Computed values

According to r2SCAN meta-GGA, Al1 O1 P1 Se3 (No. 1) has a lattice parameter along the a axis of 5.503 Å, a b-axis length of 5.860 Å, a c-axis length of 5.915 Å, a D_calc of 3.541 g/cm^3, a mean nearest-neighbor separation of 1.920 Å and an average distance from Se to its 2 nearest neighbors of 2.306 Å.
At the DFT (PBEsol) level, Mg2 O3 Zn1 (No. 139) (uniaxial strain ∥ [110]: +2.4%) shows a computed lowest direct band-gap energy E_dir of 3.212 eV.
At the r2SCAN meta-GGA level, Cd1 In1 Pt2 (No. 25) shows a ΔE_f of -0.5 eV atom⁻¹.
At the r2SCAN meta-GGA level, Pb1 S1 Se1 Sn1 (No. 160) shows a lattice parameter along the a axis of 4.236 Å, a c-axis length of 41.90 Å, a D_calc of 6.686 g/cm^3, a mean nearest-neighbor separation of 2.923 Å, a shortest Pb–neighbor distance in the first coordination shell of 2.909 Å and a distance from Pb to its farthest first-shell neighbor of 3.096 Å.
According to vdW-DF3-opt2, HfSnPtSe6 (R3) has a ΔE_f of -0.6 eV atom⁻¹.
According to r2SCAN meta-GGA, CsScS2 (R-3m) has a ΔE_f of -2.0 eV atom⁻¹.
According to MACE-MPA-0 (machine-learned potential), O1 P4 Pd2 S11 (No. 3) has an arithmetic mean of the Voigt and Reuss shear moduli of 10.97 GPa, an E_Hill of 28.45 GPa, an ω_max(Γ) of the simulation cell of 646.7 cm⁻¹, a Poisson's ratio ν_H in the Hill approximation of 0.297, a longitudinal wave velocity of the polycrystalline aggregate of 3.591 km/s and a shear sound speed (polycrystalline) of 1.929 km/s.
According to r2SCAN+rVV10, Cl1 Te1 Tl3 (No. 12) (remark: without LO-TO splitting) has an ω_max(Γ) of 136 cm⁻¹.
According to GFN1-xTB (tight binding), Sn2PbSi5 (P-42m) (-1.5% uniaxial strain along [001]) has a strain-induced change in total energy of 0.915 meV atom⁻¹ and a uniaxial stress (+ tensile, − compressive) of -0.693 GPa.
According to DFT-LDA, H2 Hf1 Te1 (No. 160) has a frequency of the lowest Γ-point optical mode (negative values denote imaginary frequencies) of 141.6 cm⁻¹.
At the PET-OMat-S (machine-learned potential) level, Ag2 Cd1 Se4 Sn1 (No. 121) ((110)-plane biaxial strain: +1.5%) shows a strain-induced change in total energy of 2.815 meV atom⁻¹ and a direction-averaged in-plane stress σ_ip (positive for tension) of 1.022 GPa.
At the PET-OMat-S (machine-learned potential) level, Cu2 S2 Sn1 Te2 Zn1 (No. 42) (pressure: 4 GPa) shows a frequency of the lowest Γ-point optical mode (negative values denote imaginary frequencies) of 45.01 cm⁻¹.
At the SevenNet-l3i5 (machine-learned potential) level, NaAgCdSnO4 (I-4) shows a frequency of the lowest Γ-point optical mode (negative values denote imaginary frequencies) of 44.61 cm⁻¹.
At the DD-RSH-CAM level, Ca2 In1 N4 P1 (No. 31) shows a computed lowest direct band-gap energy E_dir of 2.651 eV.
At the B3LYP level, wolframite-type gallium tantalate ((001)-plane biaxial strain: +1.2%) shows a computed energy band gap of 5.4 eV. When unstrained GaTaO4 (P2/c) is measured, the band gap is 4.61 eV (powder, diffuse reflectance).
At the DFT-LDA level, Al1 Co4 Ga1 Sn2 (No. 47) shows a magnetic moment per atom of 0.3 μB per atom.
According to r2SCAN meta-GGA, As1 Ba2 Bi1 Li2 (No. 187) has a c-axis component of the lattice thermal conductivity tensor at 300 K of 1.279 W m-1 K-1.
At the r2SCAN meta-GGA level, Ba4 Cu1 Pt2 Sb4 Zn1 (No. 44) (uniaxial strain ∥ [001]: -1%) shows a frequency of the lowest Γ-point optical mode (negative values denote imaginary frequencies) of 48.93 cm⁻¹.
At the HSE06 hybrid DFT level, RbAgMgCl4 (I4mm) shows an electron band mass of 0.53 mₑ.
According to DFT-LDA, C3 Cd2 N6 Zn1 (No. 12) ((010)-plane biaxial strain: +1%) has a computed energy band gap of 2.0 eV.
At the WC level, D022 TaPd3 ((001)-plane biaxial strain: +3%) shows a D(E) averaged from about 0.2 eV below to about 0.2 eV above E_F of 0.398 states/eV per atom, a Fermi velocity averaged over the Fermi surface of 4.939 10⁵ m/s, a strain-induced change in total energy of 25.08 meV atom⁻¹ and a direction-averaged in-plane stress σ_ip (positive for tension) of 8.227 GPa.
At the r2SCAN meta-GGA level, D022 vanadium trialuminide shows a computed energy band gap of 0.0 eV.
At the PET-MAD-S 1.6 (machine-learned potential) level, Ge2 Nb1 Ta2 Zr1 (No. 107) shows an arithmetic mean of the Voigt and Reuss shear moduli of 41.74 GPa, an E_Hill of 114.6 GPa, an elastic stiffness coefficient c11 of 177.0 GPa, an elastic stiffness coefficient c12 of 173.5 GPa, an elastic stiffness coefficient c13 of 80.86 GPa and an elastic stiffness coefficient c33 of 324.9 GPa.
At the HSE06+D3(BJ) level, CO2 (R-3c) (at 3 GPa) (remark: without LO-TO splitting) shows an ω_max(Γ) of 2464 cm⁻¹. When CO2 (alpha-CO2 (cubic), Pa-3) is measured, the highest zone-centre phonon is 2344 cm⁻¹ (film, 65 K, infrared transmission spectroscopy).